| formula | space group | observed | theory | average volume per atom [Å³/atom] |
|---|---|---|---|---|
| BaSe2S | P-42_1m | - | r²SCAN+rVV10 | 27 |
| Ca3PbTi4O12 | Pm | - | r²SCAN | 12 |
| Ag2HgSnSeS3 | Cm | - | HSE | 26 |
| zinc nickel sulfide (ZnNi2S4) | Fd-3m | - | r²SCAN | 16 |
| PtTeSe | P2_1/m | - | r²SCAN+D4 | 23 |
| nickel phosphide (Ni5P) | C2/m | - | r²SCAN | 10 |
| thorium manganese silicide (ThMn2Si2) | I4/mmm | volume = 16.70 Å³/atom (diffraction) | r²SCAN | 18 |
| Ca-Zn compound CaZn | Cmcm | - | r²SCAN | 26 |
| lead manganese zirconium oxide (Pb16MnZr15O48) | P1 | - | r²SCAN | 14 |
| Sb2OSe2 | C2/m | - | HSE06+D3 | 22 |
| potassium niobium fluoride (K2Nb3F9) | C2/m | - | r²SCAN | 16 |
| Hg2Ta2O7 | Fd-3m | - | HSE | 13 |